First-principles data

Formula; Space group; System; Theory; Cell volume per atom [Å3/atom]; measured
boron nitride; F-43m; -1.5% uniaxial strain along [111]; non-SCC DFTB (tight binding); 6.3; unstrained BN (F-43m): volume 5.91 Å³/atom (diffraction)